Computed values

## ZnCu₂CrN [P4/mmm, no. 123], (001)-plane biaxial strain: -3%
MACE-MPA-0 (machine-learned potential) results
E(ε) − E(0): 13.93 meV/atom
average in-plane stress (σxx + σyy)/2 (tensile > 0): -6.904 GPa

## CsGeBiBr₆ [P312, no. 149]
mBEEF results
E_f: -1.10 eV atom⁻¹

## MoZnN₂ [P6̄m2, no. 187]
PBEsol results
electronic density of states near the Fermi level (within about 0.4 eV): 0.366 states/eV per atom
relative energy E_rel (reference: P63/mmc ordering): 311.4 meV/atom

## NiCu4Ag4 [I4/mmm]
PET-OMat-S (machine-learned potential) results
G_VRH: 30.46 GPa
polycrystalline Young's modulus (Hill): 84.10 GPa
elastic modulus C11: 152.0 GPa
elastic modulus C12: 86.10 GPa
elastic modulus C13: 112.1 GPa
elastic modulus C33: 130.1 GPa

## AsCl₅ [C2/m, no. 12], pressurized to 1.5 GPa
LDA results
remark: doubtful
hole effective mass (harmonic mean over directions): 2.545 m₀

## CoMn₂Si₃ [Cmmm, no. 65]
PBEsol+SOC results
remark: not the ground state
net magnetization: 0.66 μB per atom

## Ga₃Zn₃Cd₂ [R32, no. 155]
PET-OMAD-S (machine-learned potential) results
volume per atom: 17.6 Å³/atom

## AuNi₃ [Pm3̄m, no. 221]
WC results
theoretical band gap: 0.00 eV

## InPO₄ [P6₂22, no. 180]
MACE-MPA-0 (machine-learned potential) results
lowest Γ-point phonon frequency excluding acoustic modes (imaginary reported as negative): -102.8 1/cm

## PdGa4 [Ccce]
PBEsol results
remark: doubtful
electronic density of states near the Fermi level (within about 0.2 eV): 0.319 states/eV per atom

## MnGe₃SSe₃ [Cm, no. 8]
PBEsol results
remark: not the ground state
volume per atom: 20.3 Å³/atom

## TiZr₂S₆ [P3̄1m, no. 162], P3̄1m site ordering, fraction of unlike pairs = 33%
LDA results
remark: doubtful: it includes the strain energy of another functional's geometry
energy per atom referenced to the P3̄1m-ordered phase with 67% unlike pairs: 3.458 meV/atom

## Al₂CuTi₂ [R3m, no. 160]
SevenNet-0 (machine-learned potential) results
remark: without LO-TO splitting
ω_max(Γ): 287 1/cm

## Sn₃Hf₂S₄Se₆ [P3m1, no. 156]
r2SCAN+D3(BJ) results
cell parameter a: 3.734 Å
c-axis length: 30.51 Å
density: 5.926 g cm⁻³
average nearest-neighbour interatomic distance: 2.631 Å

## 2H-AlAgO₂, (112̄0)-plane biaxial strain: +2.4%
MS0 results
median optical excitation energy: 4.719 eV
E(ε) − E(0): 15.15 meV/atom
average in-plane stress (σxx + σyy)/2 (tensile > 0): 9.108 GPa

## Fe₂Ca₃O₅Cl₂ [I4/mmm, no. 139]
r2SCAN-L results
theoretical band gap: 0.00 eV
measured: optical gap = 2.08 eV (from a direct-gap Tauc fit, at an unstated temperature, by optical absorption)

## Al₄Pt₂NiRh [Imm2, no. 44], -2.4% [010] uniaxial strain, lateral dimensions fixed
PBEsol results
electronic density of states near the Fermi level (within about 0.4 eV): 0.413 states/eV per atom

## Cu₅MnSb [P4/mmm, no. 123]
r2SCAN results
E_f: 0.09 eV atom⁻¹

## NbMoTe4 [R3m], at 1.5 GPa
rev-vdW-DF2 results
volume per atom: 24.9 Å³/atom

## SmAsSe [P4/nmm, no. 129], (001)-plane biaxial strain: -2.4%
PBEsol results
cell parameter a: 3.865 Å
c-axis length: 8.772 Å
density: 7.711 g cm⁻³
average nearest-neighbour interatomic distance: 2.805 Å
shortest center-to-vertex distance in the Sm coordination polyhedron: 2.841 Å
longest Sm–neighbour distance in the first coordination sphere: 3.130 Å

## NiLa₂S₄ [Fmmm, no. 69]
LDA results
net magnetization: 0.00 μB per atom

## MnCs₂F₄ [I4/mmm, no. 139]
PBEsol+SOC results
net magnetization: 0.00 μB per atom

## Cs2NaFeBr6 [Fm-3m]
HSE06 results
remark: not the ground state
volume per atom: 33.5 Å³/atom

## Li3UO4 [P2/c]
PBEsol results
maximum phonon frequency at Γ (simulation cell): 680.1 1/cm
largest atomic spin magnetic moment: 0.805 Bohr magnetons
relative energy E_rel (reference: I4/mmm ordering): 54.93 meV/atom

## Se [P2₁, no. 4]
HSE06+D3(BJ) results
theoretical lowest direct bandgap: 0.936 eV
measured: Se (P3221): smallest direct gap = 1.95 eV (at an unstated temperature)

## SrO₂ [I4/mmm, no. 139], uniaxial strain ε = -2% along [100]
PBEsol results
E(ε) − E(0): 2.518 meV/atom
applied uniaxial stress (σ > 0 for tension): -2.968 GPa

## SnNi₂Co₂U [Imm2, no. 44], (100)-plane biaxial strain: +1.2%
PET-OMat-S (machine-learned potential) results
E(ε) − E(0): 2.806 meV/atom
average in-plane stress (σxx + σyy)/2 (tensile > 0): 2.638 GPa

## ZnAuNi₂ [P4/mmm, no. 123], pressurized to 7.5 GPa
HSE06 results
remark: doubtful: the cell isn't fully relaxed
volume per atom: 13.0 Å³/atom

## SnFe₃ [Pm3̄n, no. 223]
PBEsol results
net magnetization: 1.79 μB per atom
measured: SnFe3 (P63/mmc): saturation moment per atom = 1.7 μB (single crystal, 2 K, SQUID magnetometry)

## Al₃Cu₂Sc [P6/mmm, no. 191], keeping the YCu₂Al₃ lattice
HSE06 results
electronic density of states near the Fermi level (within about 0.2 eV): 0.235 states/eV per atom

## V8CrMo [C2/m]
MACE-MPA-0 (machine-learned potential) results
volume per atom: 13.4 Å³/atom

## OF2 [Pnma], at 8 GPa
HSE06+D3(BJ) results
theoretical lowest direct bandgap: 5.000 eV